Simulation summary

crystal	space group	case	method	remark	result	measured
ordered MnSe₀.₅Te₀.₅	Pmmn	-	DFT-r2SCAN	not the ground state	longest distance from Mn to its first shell of neighbours 2.962 Å	-
Mn2MoN	R3m	+2% biaxial strain in the (11-20) plane, other dimensions held	HISS	-	theoretical band gap 0.00 eV	-
C₁₆H₂₂O₈	P1̄	external pressure of 3 GPa	rVV10	-	volume 7.9 Å³/atom	C16H22O8 (P-1) at ambient pressure: volume = 9.77 Å³/atom (293 K, diffraction)
BAlPSb	P4̄m2	-	DFT (LDA)	-	density of states within about 0.2 eV of the Fermi level 0.144 states/eV per atom	-